Computed values

[r2SCAN+rVV10] GeTe4Y5 (I4/m): theoretical band gap = 0.00 eV
[HSE06 hybrid DFT] Cr4GaNiS8 (F-43m): theoretical band gap = 1.42 eV
[HSE06 hybrid DFT] Cs2NdSe4Tm (P2/m) (remark: 4f levels left out): theoretical band gap = 2.53 eV
[HSE06 hybrid DFT] As2Ni2Sr (P4/nmm): theoretical band gap = 0.00 eV [lab value: As2Ni2Sr (I4/mmm): band gap 0 eV (a metal, no gap)]
[HSE06 hybrid DFT] CdFe2AsO4 (C2/c): theoretical band gap = 0.72 eV
[r2SCAN meta-GGA] Co2CuSc3 (P4/mmm): theoretical band gap = 0.00 eV
[r2SCAN meta-GGA] Hf2RhSi2 (P4/mbm): theoretical band gap = 0.00 eV
[HSE06 hybrid DFT] Ag2TeS3 (Cmc21): theoretical band gap = 2.26 eV
[HSE06 hybrid DFT] Li2ZrI6 (R-3): theoretical band gap = 2.56 eV
[HSE06 hybrid DFT] Ca2MoNpO6 (P21/c): theoretical band gap = 1.63 eV
[HSE06 hybrid DFT] CsCoBr4 (I4122): theoretical band gap = 2.28 eV
[HSE06 hybrid DFT] AgS3Sb2Te (R-3m): theoretical band gap = 0.00 eV
[HSE06 hybrid DFT] KThF5 (C2/c): theoretical band gap = 9.22 eV
[r2SCAN+rVV10] ClHg2O (C2/c): theoretical band gap = 2.19 eV
[HSE06 hybrid DFT] InS (indium(II) sulfide) (R3m): theoretical band gap = 1.16 eV [lab value: InS (orthorhombic, Pnnm): band gap 2.07 eV (4.2 K)]
[HSE06 hybrid DFT] O6PaSbTl2 (Fm-3m): theoretical band gap = 3.07 eV
[HSE06 hybrid DFT] Br2Fe2O5Sr3 (I4/mmm): theoretical band gap = 3.67 eV
[HSE06 hybrid DFT] KO12Rb4U3 (Im-3m): theoretical band gap = 0.00 eV
[HSE06 hybrid DFT] F4KLiPb (P21/m): theoretical band gap = 5.74 eV
[HSE06 hybrid DFT] NH4CH2O2N (Ibam): theoretical band gap = 6.94 eV
[r2SCAN+U] Ir2NiO6 (P42/mnm): theoretical band gap = 0.00 eV
[HSE06 hybrid DFT] O14Te2Tl2U3 (P-1): theoretical band gap = 3.81 eV
[HSE06 hybrid DFT] Fe2PaTiO6 (P1): theoretical band gap = 2.14 eV
[HSE06 hybrid DFT] AsCuGeS (R3m): theoretical band gap = 0.39 eV